Calculated properties

[PBE0-1/3] cubic CaGeF6 (No. 225), on the lattice of CaTiF6: calculated band gap = 10.28 eV
[r2SCAN] monoclinic CaCd4Se4Te (No. 8): calculated band gap = 0.35 eV
[LDA] tetragonal Si5CGe4 (No. 119), at 12 GPa: calculated band gap = 0.00 eV
[PBEsol] orthorhombic Sr2GeSe4 (No. 40), -2.25% biaxial strain in the (001) plane: calculated band gap = 1.52 eV; vs experiment: unstrained Sr2GeSe4 (Ama2): band gap = 2.0 eV (optical)
[LDA] hexagonal FrYTe2 (No. 194), on the lattice of FrScTe2: calculated band gap = 0.66 eV
[r2SCAN+SOC] hexagonal Na3Sr3AsSb2 (No. 189), at 3 GPa: calculated band gap = 1.43 eV
[sX-LDA] SnBi2S2Te2 (R3m) (remark: doubtful: the gap is so narrow that the bands may be crossed or inverted): calculated band gap = 0.12 eV
[sX-LDA] Ca3AlGa2Si2NbO14 (C2): calculated band gap = 5.24 eV